DFT results

monoclinic HgSbP [Cm] | r2SCAN+D3(BJ) | calculated band gap 0.00 eV
monoclinic In3GaSe3S [Cm], +1% uniaxial strain along [001] | HSE06+D3(BJ) | calculated band gap 1.28 eV
triclinic Li2SnGeAs2 [P1] | HSE | calculated band gap 0.00 eV
triclinic ZnIn3SbTe4 [P1], on the lattice of ZnIn3AsTe4 | r²SCAN | calculated band gap 1.25 eV
tetragonal TiSnO4 [I-4m2], +4.5% biaxial strain in the (001) plane, other dimensions held | M08-HX | calculated band gap 7.10 eV
Eu2Au4ZnGaIn2 [C222] | SOGGA | calculated band gap 0.00 eV
monoclinic KH2N [P2_1/m] | r2SCAN+D4 | calculated band gap 2.79 eV
tetragonal Ba2ScTaO6 [I4/mmm], on the lattice of Ba2YTaO6 | DD-r2SCANH | calculated band gap 5.33 eV; vs experiment: unstrained Ba2ScTaO6 (Fm-3m): band gap 4.66 eV (powder, diffuse reflectance)
InAlSb2 [Pmm2] | HSE | calculated band gap 1.12 eV
BTe [R3m] | r2SCAN+rVV10 (remark: doubtful: two programs disagree under rev-vdW-DF2) | calculated band gap 1.53 eV
cubic Sr2TiGeO6 [Fm-3m] | HSE | calculated band gap 4.46 eV
Au2MgZn [P4/mmm] | HSE | calculated band gap 0.00 eV
PbHfO3 [R3m], -2.25% biaxial strain in the (0001) plane | HSE | calculated band gap 4.13 eV; vs experiment: unstrained PbHfO3 (perovskite, Pbam): band gap 3.4 eV (optical measurement)
PbSi4C5 [I-4m2] | r2SCAN0 | calculated band gap 2.59 eV
orthorhombic Ti2Rh4SiGe [Cmmm] | optB88-vdW | calculated band gap 0.00 eV
trigonal Sn3Sb2Se6 [P-31m] | r2SCAN-L | calculated band gap 0.00 eV
monoclinic Zr2SSe2Te [Pm] | HSE06+D3(BJ) (remark: doubtful: the gap is so narrow that the bands may be crossed or inverted) | calculated band gap 0.04 eV
orthorhombic zinc silicate [Pbam] | DD-RSH-CAM | calculated band gap 6.02 eV; vs experiment: Zn2SiO4 (willemite, R-3): band gap 5.4 eV
hexagonal RbLuO2 [P6_3/mmc] | HSE | calculated band gap 5.17 eV
tetragonal CaMo2O4 [I4_1/amd], +1.2% uniaxial strain along [100] | HSE | calculated band gap 2.20 eV
marcasite-type ruthenium diantimonide | HSE | calculated band gap 0.49 eV; vs experiment: band gap 0.29 eV (marcasite, single crystal, electrical resistivity)
c-boron arsenide, +2% uniaxial strain along [001], other dimensions held | evGW0@r2SCAN | calculated band gap 1.88 eV; vs experiment: unstrained BAs (F-43m): band gap 1.8 eV (approximate value)
tetragonal SrRhSn [P4/nmm], +2% uniaxial strain along [110] | GGA-PBEsol | calculated band gap 0.00 eV
rhombohedral Cd7S6Se [R3m] | HSE | calculated band gap 1.68 eV